HSE06 hybrid DFT gives monoclinic Mg₂SnPbS₂Se₂ (Cm) (uniaxial strain ε = +2% along [001]) a calculated direct band gap of 1.913 eV. optPBE-vdW gives KNaBa2Br6 (R3) (+1.5% biaxial strain in the (0001) plane, other dimensions held) a calculated direct band gap of 4.328 eV. evGW0@PBEsol predicts that Li2ClI (I-42d) (+1.5% biaxial strain in the (001) plane) has a calculated direct band gap of 6.782 eV. When unstrained MgSe (zinc blende, F-43m) is measured, the band gap is 4.05 eV (300 K). M06-2X gives B4 magnesium selenide ((11-20) biaxial strain, ε = +1.5%) a calculated direct band gap of 5.664 eV. HSE06 hybrid DFT predicts that tetragonal AgIn₂PSe₂ (I-4m2) ((001) biaxial strain, ε = +0.5%) has a calculated direct band gap of 0.839 eV, a strain energy of 0.267 meV per atom and a mean biaxial stress (tension positive) of 0.311 GPa. HSE06 hybrid DFT predicts that rhombohedral CsTl₂InCl₆ (R3) has a calculated direct band gap of 4.822 eV. Experimentally, LiInS2 (Pna21) has a band gap of 3.56 eV (295 K, optical transmittance). DFT-LDA predicts that LiInS2 (P-4m2) has a calculated direct band gap of 1.802 eV. WC gives hexagonal YAgO₂ (P6₃/mmc) (pressurized to 16 GPa) a calculated direct band gap of 2.962 eV.